Calculated properties

## rhombohedral KAcO₂ (No. 166)
r2SCAN results
high-frequency dielectric constant ε∞ (r2SCAN): 3.37

## orthorhombic PbUO₄ (No. 57)
HSE06+D3 results
computed VBM–CBM gap: 3.13 eV

## rhombohedral RbAlTi₂N₄ (No. 166)
r2SCAN+rVV10 results
net spin moment: 0.00 μ_B/atom

## tetragonal BaLaHOF₂ (No. 129)
r2SCAN+rVV10 results
computed VBM–CBM gap: 3.13 eV

## (101̄0)-oriented hexagonal Nb₃W₂Si₃C surface (No. 193)
r2SCAN+rVV10 results
surface energy per unit area: 2.63 J m⁻²

## monoclinic MnFeSi₂ (No. 4)
r2SCAN results
bulk elastic modulus: 192 GPa

## Ba5Nb5O14 (P2/m)
r2SCAN results
computed VBM–CBM gap: 0.00 eV

## (120)-oriented orthorhombic Li₄Sr₄Sb₃As surface (No. 31)
r2SCAN+rVV10 results
surface energy per unit area: 0.82 J m⁻²

## tetragonal Nb₂O₅ (No. 85)
r2SCAN results
mean atomic volume: 14.1 A^3/atom
measured: Nb2O5 (C2/c): volume 11.91 Å³/atom (diffraction)

## cubic Zr₄Zn₂N (No. 227), V_{N}× center
r2SCAN results
net moment change per monovacancy (ΔM_vac): 0.00 μ_B

## (112)-oriented tetragonal Pd₇Tl surface (No. 123)
r2SCAN results
adsorption energy of the undissociated H₂O molecule with the r²SCAN meta-GGA: -0.37 eV

## ThTcGaH2 (Cmcm)
r2SCAN results
mean atomic volume: 14.0 A^3/atom

## (101̄1)-oriented hexagonal YPt₂B surface (No. 180)
r2SCAN results
surface energy per unit area: 1.84 J m⁻²

## Ag2CdSn3Se2S6 (R-3m)
r2SCAN+rVV10 results
bulk elastic modulus: 64 GPa

## (121̄)-oriented monoclinic Pt₂BP₇F₂₄ surface (No. 6)
r2SCAN+rVV10 results
surface energy per unit area: 0.10 J m⁻²

## hexagonal NaBeP (No. 194)
the study of doping limits (r2SCAN+rVV10, against HSE06's band edges) results
lowest Fermi level attainable by p-type doping, referenced to the VBM: -0.31 eV
n-type Fermi-level limit below EC: -0.52 eV

## B2TeO6 (P-1), scheme: MBD, parts: layers
HSE06+TS (on r2SCAN+D4's structures) results
E_exf (HSE06+TS): 20.9 meV/Å^2

## triclinic Ag₃Al₅S₉ (No. 1)
r2SCAN results
crystal density: 3.38 g/cm3
energy relative to the most stable decomposition products: 54 meV per atom
cohesion energy: 4.08 eV atom⁻¹

## tetragonal NaHf₄Cu₂Si₄As₂Se₂Cl (No. 139)
r2SCAN+rVV10 results
net spin moment: 0.00 μ_B/atom

## orthorhombic GdRu₂Si (No. 63)
r2SCAN results
mean atomic volume: 18.0 A^3/atom

## (001)-oriented tetragonal Hf₂Ta₂C₃N surface (No. 123)
r2SCAN results
surface energy per unit area: 1.71 J m⁻²

## monoclinic Sr₃Pd (No. 14)
r2SCAN+rVV10 results
ΔEf: -0.33 eV atom⁻¹

## triclinic CaSc₂₂TcSe₂₄S₂₄ (No. 1)
r2SCAN results
crystal density: 4.03 g/cm3
cohesion energy: 4.80 eV atom⁻¹

## orthorhombic Li₂Ni₂B (No. 71)
r2SCAN results
ΔEf: -0.16 eV atom⁻¹